Calculated properties

| Crystal | Symmetry | System | Theory | Volume [Å³/atom] | experiment |
|---|---|---|---|---|---|
| rhombohedral CsCrWN₄ | R3̄m | - | r²SCAN | 20.7 | - |
| YCoC | P42/mmc | no spin | r²SCAN | 15.0 | - |
| tetragonal MgPt₂Zn | I4/mmm | - | r²SCAN | 14.7 | - |
| cubic InBr | Pm3̄m | - | r2SCAN+rVV10 | 30.2 | InBr (Cmcm): volume = 32.67 Å³/atom (diffraction) |
| rhombohedral KAu₃S₂ | R3̄m | - | HSEsol | 31.7 | - |
| hexagonal HfMo₃Mn₃ | P6̄m2 | - | r2SCAN+rVV10 | 15.0 | - |
| tetragonal BaAgZnP₂ | I4̄m2 | - | r²SCAN | 21.8 | - |
| Y3O3N | Pm-3m | - | r²SCAN | 14.9 | - |
| hexagonal Y2O2S | P-3m1 | - | r2SCAN+rVV10 | 16.3 | - |
| NaSr3IrO6 | R-3c | - | r²SCAN | 14.1 | volume = 14.08 Å³/atom (diffraction) |
| hexagonal KAs₄O₆F | P6mm | - | r2SCAN+rVV10 | 17.5 | - |
| Cs2LiScF6 | Fm-3m | - | HSE06 | 16.6 | - |
| cubic Ni₄Zn₃Al | Im3̄m | - | PBE | 12.1 | - |
| rhombohedral Rb₄CdAs₂ | R3̄m | - | r2SCAN+rVV10 | 42.0 | - |
| monoclinic Ra₃BiO₃Br₃ | P2₁/m | - | r2SCAN+rVV10 | 29.4 | - |
| rhombohedral Ta₂CBr₂ | R3̄m | - | r2SCAN+rVV10 | 18.6 | - |